DFT results

- C (Fd-3m), (110) surface, 12.6 Å film, hydrogen-capped: PBEsol EA 0.92 eV
- scheelite-type SrWO4, neutral W vacancy (V_W), supercell size: 24 atoms: PBEsol (remark: doubtful) largest single-site spin moment (m_max) 0.912 μB
- orthorhombic ordered Hf0.5Ti0.5SnO4 (#44): r2SCAN electron effective mass 1.02 m₀
- monoclinic GaAlO3 (#4), N-on-O substitution (N_O) (next to 1 Al and 2 Ga), with 5.56% nitrogen: HSE06@PBE computed energy gap between occupied and unoccupied states 2.981 eV, net μ_spin per cell 1 μB, largest single-site spin moment (m_max) 0.288 μB
- monoclinic ordered Rb0.75Na0.25LiO (#6): PBEsol ΔEf -1.43 eV/atom
- monoclinic MnIrBr6 (#15): vdW-DF-cx ΔEf -0.80 eV/atom
- rhombohedral ordered PbSe0.5Te0.5 (#166): LDA computed Eg 0.45 eV [expt.: PbSe0.5Te0.5 (alloy, Fm-3m): band gap 0.3 eV (300 K, optical gap)]
- TaTi3Si3Ge (Pmm2), under -1.2% of biaxial strain in the (001) plane (on the ordered crystal's own axes): PBEsol near-Fermi-level density of states (DOS, window half-width ≈ 0.4 eV) 0.580 states/eV per atom
- P, substitutional Sb dopant (Sb_P) in a sheet, with 12.5% antimony: PBEsol (remark: doubtful) ionization energy 5.88 eV
- orthorhombic Na3PN2O6(010) surface (#44), film thickness 15.7 Å: HSE06@PBE ionization energy 6.50 eV
- PdNiGe2 (Pmc21): LDA near-Fermi-level density of states (DOS, window half-width ≈ 0.2 eV) 0.293 states/eV per atom
- orthorhombic GaAl2P2As (#44), neutral interstitial O (O_i), 30-atom host supercell, chemical potentials taken from the elemental phases: PBEsol defect formation energy -2.08 eV
- rammelsbergite (NiAs2), (010)-oriented surface, film thickness 5.8 Å: LDA near-Fermi-level density of states (DOS, window half-width ≈ 0.2 eV) 0.815 states/eV per atom
- Pd2GeSi (Pmn21), (100) surface, 5.2 Å film: r2SCAN work function 4.59 eV
- rhombohedral ordered GaTe0.5S0.5 (#160), 2D form, 1L: r²SCAN+D3(BJ) energy of cleavage 0.28 J/m2
- monoclinic Tl6Al2Ga4S3Se9 (#8): PBE+D3(BJ) ρ 6.070 g/cm3, mean distance to the closest neighbouring atom 2.552 angstrom, a-axis length 6.743 angstrom, lattice parameter b 11.68 angstrom, c-axis length 16.44 angstrom, β angle of the conventional unit cell 90.01 degrees
- MgZrRuIn (P4mm), (110) surface, 9.3 Å film: PBEsol near-Fermi-level density of states (DOS, window half-width ≈ 0.2 eV) 0.720 states/eV per atom
- monoclinic SnCN2H5I2Br (#6): LDA (remark: doubtful: the cell and its end members may not have kept one structure) SnCN2H5I3–SnCN2H5Br3 mixing energy (Amm2 endmembers as reference) -2.899 meV/atom
- TaMoC2 (P-6m2), O substituting for C, 1 in 24: r²SCAN+rVV10 near-Fermi-level density of states (DOS, window half-width ≈ 0.4 eV) 0.433 states/eV per atom
- β-cristobalite SiO2(110) surface (#122), film thickness 5.3 Å: PBEsol surface energy per unit area 1.21 J/m2 [expt.: SiO2 (amorphous): mean surface energy 0.26 J/m² (siloxane (Si-O-Si) surface)]
- rhombohedral SnBiSbTe4 (#160), 2D form, 1L: r²SCAN+rVV10 (remark: doubtful) EA 4.30 eV
- tetragonal ordered Sn0.5Si0.5C (#115): PBE mean atomic volume 13.2 Å3/atom
- rhombohedral ordered Mg0.5Zn0.5O (#166), neutral interstitial H (H_i), 28-atom host supercell, chemical potentials taken from the elemental phases: SCAN (remark: doubtful: it includes the strain energy of another functional's geometry) defect formation energy 3.31 eV
- TaNb (Pm-3m), (110) surface, 13.9 Å film: PBEsol surface energy per unit area 2.44 J/m2
- trigonal ordered Ga0.5In0.5As0.5Sb0.5(11-20) surface (#156), film thickness 4.3 Å: PBE EA 3.47 eV
- NbMoCN (P3m1), O substituting for C, 25% O: PW91 near-Fermi-level density of states (DOS, window half-width ≈ 0.4 eV) 0.423 states/eV per atom
- orthorhombic ordered Ta0.5Nb0.5Mo0.5W0.5Se4 (#25): rev-vdW-DF2 ρ 7.707 g/cm3, mean distance to the closest neighbouring atom 2.570 angstrom, a-axis length 3.374 angstrom, lattice parameter b 12.93 angstrom, c-axis length 5.854 angstrom, average nearest-neighbor distance around W (CN = 6) 2.556 angstrom
- rhombohedral Ca2SiCO6 (#155): PBE εs 8.4
- rhombohedral MgLu2 (#155): PET-MAD-S 1.6 (machine-learned potential) elastic stiffness c44 15.15 GPa, Γ-point frequency of the computational cell's topmost phonon branch 198.1 1/cm, Poisson's ratio (Hill) 0.374, polycrystalline longitudinal sound velocity 2.769 km s⁻¹, polycrystalline shear wave velocity 1.242 km s⁻¹, Debye temperature from elastic wave velocities 139.8 K
- monoclinic Mg5Cd(010) surface (#12), film thickness 4.8 Å: PBE surface energy per unit area 0.75 J/m2
- trigonal Fe6Sn3SiGe2 (#156): PBEsol near-Fermi-level density of states (DOS, window half-width ≈ 0.4 eV) 0.889 states/eV per atom, spin polarization ratio near the Fermi energy -48.50 %, largest single-site spin moment (m_max) 1.454 μB, Fe2SnGe–Fe2SnSi mixing energy (P-6m2 endmembers as reference) -6.710 meV/atom
- rhombohedral ordered ZnS0.6Se0.4(11-20) surface (#160), film thickness 3.8 Å: LDA ionization energy 6.12 eV